DFT results

Within PBE, Hf2ZrTiO8 (No. 25) (at p = 5 GPa) is found to have a volume of 10.7 Å³ per atom.

AgAlO2 (R-3m) was studied in r2SCAN, where its lattice constant a equals 2.859 Å, its lattice constant c equals 17.67 Å, its density equals 6.644 g/cm³ and its mean distance to the nearest neighbour equals 2.080 Å. Measurements on AgAlO2 (R-3m) find a = 2.887, c = 18.316 Å (3-layer polytype, powder XRD).

C40 tungsten silicide (biaxial ε_∥ = +2%, (11-20) plane) was studied in r2SCAN (remark: without LO-TO splitting), where its highest zone-center phonon frequency equals 407 cm⁻¹. Experimentally, WSi2 (I4/mmm) has a highest zone-centre phonon of 450 cm⁻¹ (film, Raman scattering).

LuLiH2F2 (R3m) (at 8 GPa) was studied in AM05, where its theoretical smallest direct gap equals 3.345 eV.

Within WC, NbTa (No. 166) is found to have a theoretical band gap of 0.00 eV.

A freestanding sheet of Zr3Se5S (same cell size and shape as Sn3Se5S) was studied in HSE03, where its theoretical band gap equals 1.35 eV.

Within PBE, Na2PtO2 (Immm) is found to have a lowest optical phonon at the zone centre (negative if imaginary) of 120.6 cm⁻¹.

Within rigid-ion Morse (force field), ZrTiO4 (Pmn21) (-1.6% biaxial strain in the (010) plane) is found to have an energy relative to the unstrained cell of 5.397 meV/atom and a mean in-plane stress, positive in tension of -2.842 GPa.

Si3H (No. 164) (biaxial ε_∥ = -1%, (0001) plane) was studied in rev-vdW-DF2, where its energy relative to the unstrained cell equals 2.219 meV/atom and its mean in-plane stress, positive in tension equals -1.939 GPa.

Bi2Se (No. 164) (biaxial ε_∥ = +3%, (10-10) plane) was studied in PW91 (remark: doubtful), where its density of states within about 0.4 eV of the Fermi level equals 0.457 states/eV per atom.

Within SevenNet-l3i5+D3(BJ) (machine-learned potential), LuScAl2O6 (I-42m) is found to have a volume of 9.6 Å³ per atom.

FeOF (Pmn21) (-2.4% biaxial strain in the (001) plane) was studied in PBEsol, where its theoretical band gap equals 0.69 eV.

Within PET-OMat-S (machine-learned potential), SrCaFeNbO6 (No. 216) (at p = 10 GPa) is found to have a volume of 11.5 Å³ per atom.

Within PBEsol, CaAl2Si2 (No. 164) (remark: doubtful) is found to have a Drude plasma energy (in the basal plane) of 2.623 eV.

Pb4S2SeTe (P2/m) (-1% biaxial strain in the (001) plane) was studied in PBE, where its lattice constant a equals 7.517 Å, its lattice constant b equals 4.341 Å, its lattice constant c equals 7.660 Å, its density equals 7.731 g/cm³, its mean distance to the nearest neighbour equals 3.039 Å and its shortest distance from Pb to its first shell of neighbours equals 2.986 Å.

Within PBE, HfZr3S8 (No. 121) (at p = 1.5 GPa) is found to have a lattice constant a of 6.213 Å, a lattice constant c of 12.78 Å, a density of 4.772 g/cm³, a mean distance to the nearest neighbour of 2.512 Å, a shortest distance from S to its first shell of neighbours of 2.449 Å and a longest distance from S to its first shell of neighbours of 2.728 Å.

Mo3ReS8 (Pmm2) (+0.5% uniaxial strain along [010]) was studied in GFN1-xTB (tight binding) (remark: doubtful: it relaxed to a cell whose proportions differ from the given one's by over 8%), where its volume equals 17.8 Å³ per atom.

hexagonal lanthanum(III) oxide (biaxial ε_∥ = -4.5%, (11-20) plane) was studied in MACE-MPA-0 (machine-learned potential), where its volume equals 15.8 Å³ per atom. As measured, unstrained La2O3 (Ia-3) has a volume of 18.62 Å³/atom (diffraction).

VMoB4 (No. 187) was studied in PET-OMat-S (machine-learned potential), where its lowest optical phonon at the zone centre (negative if imaginary) equals 132.0 cm⁻¹.

Within GLLB-SC, InGa3Se4 (Cm) (+1.6% biaxial strain in the (100) plane, other dimensions held) is found to have a mean electron effective mass of 0.13 electron masses.

SnGe4Si (C2) (+5.4% shear strain between [100] and [010]) was studied in PBEsol, where its energy relative to the unstrained cell equals 12.48 meV/atom and its shear stress equals 3.412 GPa.

Within r2SCAN, GeS (F-43m) is found to have a density of 3.150 g/cm³, a mean distance to the nearest neighbour of 2.617 Å, a lattice constant a of 6.044 Å and a shortest distance from Ge to another atom of 2.617 Å. As measured, GeS (amorphous) has a density of 3.31 g/cm³.

ZrSnS3Se (No. 156) (biaxial ε_∥ = -0.75%, (0001) plane) was studied in r²SCAN+D3(BJ), where its lattice constant a equals 3.667 Å, its lattice constant c equals 12.07 Å, its density equals 4.547 g/cm³, its mean distance to the nearest neighbour equals 2.581 Å, its shortest distance from Sn to its first shell of neighbours equals 2.570 Å and its longest distance from Sn to its first shell of neighbours equals 2.572 Å.

fluorite-type nickel disilicide (at p = 8 GPa) was studied in PBE (remark: without LO-TO splitting), where its highest zone-center phonon frequency equals 345 cm⁻¹.